Crystal, Space group, Case, Functional, Volume [Å³/atom], measured
Bi2O3, R3m, -, HSE06+D3, 18.9, Bi2O3 (P-421c): volume = 16.88 Å³/atom (diffraction)
S2Si, P42/nmc, -, r2SCAN+rVV10, 20.8, S2Si (I-42d): volume = 21.34 Å³/atom (diffraction)
RhRu3, P63/mmc, -, r2SCAN+SOC, 13.5, -
STeTi, C2/m, -, LDA, 22.6, -
Fe5W3, P4/mmm, at a pressure of 4.5 GPa, MACE-MPA-0 (machine-learned potential), 12.7, -
Se, C2/m, -, vdW-DF, 35.9, Se (P21/c): volume = 30.13 Å³/atom (diffraction)
B2 CsI, -, -, vdW-DF, 49.8, volume = 47.62 Å³/atom (diffraction)
BaBr6NiZn, P312, -, r2SCAN, 30.7, -